Formula; Symmetry; System; measured; Functional; Remark; Result
HfVAu4; P4/mmm; (110) surface, 9.8 Å film; -; LDA; -; "density of states within about 0.2 eV of the Fermi energy 0.763 states/eV per atom; spin polarization ratio near the Fermi energy 32.69 %; highest spin magnetic moment among all atomic sites 1.675 μB"
Rh3Sn4; C2/m, No. 12; -; -; PBEsol; -; θD from the mean sound velocity 260.0 K
La2CrGa6; Fm-3m, No. 225; (110) face, 9.4 Å film; -; r2SCAN; not the ground state; work function Φ 4.00 eV
BeTe; F-43m; -; band gap = 2.7 eV (zincblende); HSE06; -; calculated Eg 2.66 eV
Ga6PAs5; R3, No. 146; neutral phosphorus antisite on the arsenic site (PAs) (site 1 of 3), 24-atom cell, from the pure elements; -; HSE06; doubtful: it includes the strain energy of another functional's geometry; defect formation energy -0.03 eV
D03 AlCu3; -; bismuth substitutional on aluminum, 1 out of 8; -; PET-MAD-S 1.6 (machine-learned potential); -; substitution energy 2.42 eV
Zr4NbZn3; P4/mmm, No. 123; -; -; r2SCAN; -; "elastic constant C33 135.7 GPa; elastic constant C44 63.75 GPa; ν_VRH 0.348"
NbTe2; P-6m2; sheet, 2 layers; -; HSEsol; -; density of states within about 0.2 eV of the Fermi energy 0.794 states/eV per atom
ScMn3Ni8; P3m1; Cu substituting for Ni (site 1 of 4), 1 in 24; -; r2SCAN; -; "a 4.729 Å; unit-cell edge length c 7.685 Å; mean dopant-site bond length (CN = 6) 2.370 Å; per-atom volume change ΔV/V0 0.263 %"
Ta4MoVC6; C2/m, No. 12; -; -; r2SCAN+rVV10; doubtful: it includes the strain energy of another functional's geometry; formation energy per atom -0.57 eV per atom
Ca3Al4Sn2; P31m, No. 157; neutral calcium antisite on the tin site (CaSn), 54-atom cell; -; r2SCAN; -; "mean outward displacement of first-shell atoms from the defect site 0.144 Å; largest displacement of a host atom 0.185 Å"
Ti3InN; C2/m, No. 12; (010) face, 4.1 Å film; -; PBEsol; -; surface energy per unit area 1.78 J m⁻²
IrRh4Al5; P4/mmm, No. 123; (101) face, 11.7 Å film; -; HSE06; doubtful: it includes the strain energy of another functional's geometry; surface energy per unit area 2.80 J m⁻²
Cd8S7Se; Pmm2, No. 25; neutral cadmium-site vacancy (VCd) (site 1 of 6), 32-atom cell, from the pure elements; -; PBEsol; -; defect formation energy 3.82 eV
RhSn4; I41/acd, No. 142; -; -; SG4; doubtful: it includes the strain energy of another functional's geometry; formation energy per atom -0.38 eV per atom
RbAg3Te2; P-3m1, No. 164; neutral tellurium-site vacancy (VTe), 36-atom cell; -; HSE06; -; "calculated maximum bandgap in the neighbourhood of the Fermi energy 2.201 eV; calculated E_LUMO − E_HOMO 2.201 eV"
K2PtAs2; Cmcm, No. 63; (100) face, 12.6 Å film; -; r2SCAN; -; ionization potential 2.12 eV
Na2ZnGeO4; Pc; neutral Zn-on-Na antisite (site 1 of 2), 32-atom cell; -; r2SCAN; -; "mean outward displacement of first-shell atoms from the defect site -0.222 Å; largest displacement of a host atom 0.269 Å"
CaMgLaAg; P4mm, No. 99; -; -; HSE12s; -; density of states within about 0.4 eV of the Fermi energy 0.732 states/eV per atom
Co2Sb3; R-3c, No. 167; neutral interstitial nitrogen (N_i), 30-atom cell; -; LDA; doubtful: the average over energy may be far from the value at the Fermi level itself, and can even change the other way; density of states within about 0.4 eV of the Fermi energy 0.677 states/eV per atom
Cu2HgSiSe2Te2; Fmm2, No. 42; (110) face, 8.9 Å film; -; r2SCAN+D3(BJ); -; density of states within about 0.2 eV of the Fermi energy 0.719 states/eV per atom
La2IrAu3Ga4; C222, No. 21; platinum incorporated on the gold sublattice (PtAu) (5-fold site), 1 in 9; -; r2SCAN; -; density of states within about 0.4 eV of the Fermi energy 0.525 states/eV per atom
CaMgLa2; P4mm, No. 99; neutral calcium antisite on the magnesium site (CaMg), 32-atom cell; -; PBEsol; -; density of states within about 0.4 eV of the Fermi energy 1.196 states/eV per atom
RbLiTe; P4/nmm, No. 129; neutral interstitial oxygen (O_i), 48-atom cell; -; HISS; -; "calculated maximum bandgap in the neighbourhood of the Fermi energy 3.221 eV; calculated E_LUMO − E_HOMO 3.221 eV"